Computed values

compound, space group, case, experimental value, functional, remark, result
orthorhombic Al6Cu2Ru, "Cmmm, No. 65", "Pb-for-Al substitution (next to 2 Cu and 2 Ru), 8.33% Pb", -, DFT-PBEsol, doubtful, lattice constant b 17.60 Å
monoclinic Li2Mn3NbO8, "C2/m, No. 12", "Mg-for-Mn substitution (site 2 of 2), 1 in 6", -, DFT-PBE, -, lattice constant b 6.090 Å; mean distance from the doped site to its 6 nearest neighbours 2.105 Å; change in volume per atom -0.991 %
orthorhombic ordered Hg0.5Zn0.5Se0.5Te0.5, "Pmm2, No. 25", "As-for-Te substitution, 1 in 8", -, DFT-PBE, -, lattice constant b 4.360 Å; mean distance from the doped site to its 4 nearest neighbours 2.518 Å; change in volume per atom -1.808 %
monoclinic BaO3Te, "P2_1/m, No. 11", -, "a = 4.633, b = 5.943, c = 7.104 Å (X-ray diffraction, on the paper's own axes)", DFT-PBEsol, -, lattice constant b 5.948 Å; lattice constant c 7.029 Å; density 5.734 g/cm³; mean distance to the nearest neighbour 2.053 Å; β of the conventional cell 106.0 °; mean distance from Ba to its 7 nearest neighbours 2.783 Å